[GFN1-xTB (tight binding)] Pt7Al (Fm-3m): lowest zone-center optical phonon frequency (negative if imaginary) = 76.84 1/cm
[GFN1-xTB (tight binding)] Ge13C (I-4m2), +2% biaxial strain in the (001) plane: density of states within about 0.4 eV of the Fermi energy = 0.105 states/eV per atom, strain energy per atom = 6.368 meV atom⁻¹, mean in-plane stress σ∥ (positive = tensile) = 2.185 GPa
[HSE] LaZnSn2 (P4/nmm): density of states within about 0.2 eV of the Fermi energy = 0.416 states/eV per atom, isotropic shear modulus μ (Hill approximation) = 37.29 GPa, Young's modulus (Voigt–Reuss–Hill average) = 92.46 GPa, elastic stiffness c11 = 114.4 GPa, elastic stiffness c12 = 39.84 GPa, elastic stiffness c13 = 39.86 GPa
[r²SCAN+D3(BJ)] tetragonal LiGaS2 (P-4m2, tetragonal): computed lowest direct band-gap energy E_dir = 2.745 eV; vs experimental value: LiGaS2 (orthorhombic Pna21): band gap = 4.15 eV (single crystal, optical absorption)